Simulation summary

Within DFT-PBE, Nb₂CN(100) (C2/m) (13.4 Å thick film) is found to have a mean distance to the nearest neighbour of 2.162 Å, a distance between the film's outermost nuclei of 11.43 Å and a shortest distance between two atoms of 2.042 Å.
Within DFT-PBE, face-centered cubic nickel is found to have a density of states within about 0.4 eV of the Fermi level of 1.473 states/eV per atom, a spin polarisation near the Fermi level of -67.18 % and a largest spin moment on one atom of 0.676 μB. Experiment gives it an ordered moment of 0.62 μB (for Ni, neutron scattering).
Fe₃Sn(0001) (P6₃/mmc) (4.3 Å thick film) was studied in DFT-r2SCAN, where its work function equals 4.57 eV.
Within DFT-r2SCAN, a neutral Ga vacancy defect (Vac_{Ga}) (7-fold site) in Ru₃Ga₄ (P1̄) (35-site supercell, μ_Ga at the Ga-rich limit) (remark: doubtful: it includes the strain energy of another functional's geometry) is found to have a formation energy of 2.04 eV.
Within DFT (LDA), a 2D form of GeBi₂Te₄ (R3̄m) (2-layer stack) is found to have an electron affinity of 4.45 eV.
Within PET-OMAD-S (machine-learned potential), scheelite-type lead(II) molybdate(001) (9.2 Å thick film) is found to have a surface energy of 0.29 J/m2.
corundum-type indium(III) sulfide(0001) (11.9 Å thick film) was studied in DFT (LDA), where its computed band gap equals 0.75 eV. Experiment gives bulk In2S3 (β, I41/amd) a band gap of 2.1 eV (indirect).
Within PET-OMat-S (machine-learned potential), a neutral Ge vacancy (site 1 of 2) in GeSi2C2Sn (P3m1) (48-atom cell, from the pure elements) is found to have a formation energy of -0.11 eV.
Ga₂Al₃B₃N₈ (Pm) was studied in PET-OMAD-S (machine-learned potential), where its formation energy equals -0.98 eV/atom.
Within DFT-r2SCAN, NbVO₅(010) (Cm) (3.7 Å thick film) is found to have an electron affinity of 4.51 eV.
Within WC, ordered Na₀.₅Li₀.₅Ta₀.₅Nb₀.₅O₃ (Cm) (remark: doubtful: it includes the strain energy of another functional's geometry) is found to have an energy of mixing from Li2TaNbO6 and Na2TaNbO6 in the Amm2 structure of 2.839 meV/atom.
Within PBEsol+D3(BJ), a neutral N vacancy defect (Vac_{N}) (site 2 of 2) in beta-germanium(IV) nitride (28-atom simulation cell) (remark: doubtful) is found to have a net spin moment of the cell of 0.398 μB and a largest spin moment on one atom of 0.019 μB.
Within DFT-PBE, a neutral N interstitial in HfZrCu2Si4 (P4mm) (32-atom cell) is found to have a largest shift of a host atom of 0.231 Å.
Re₃MoSb₂S₄ (Pm) was studied in SCAN (remark: doubtful: it includes the strain energy of another functional's geometry), where its energy of mixing from Mo2SbS2 and Re2SbS2 in the P21/m structure equals -26.34 meV/atom.
Within DFT-PBEsol, Ti6BSi2 (P-62m) is found to have a formation energy of -0.71 eV/atom.
Sb incorporated on the Te sublattice (Sb_{Te}) in ordered CdSe₀.₅Te₀.₅ (P3m1) (on 1 of 9 sublattice sites) was studied in DFT-r2SCAN (remark: doubtful: the moment doesn't fit the electron count, so bands are partly filled on this k-mesh), where its net spin moment of the cell equals 0.500 μB and its largest spin moment on one atom equals 0.100 μB.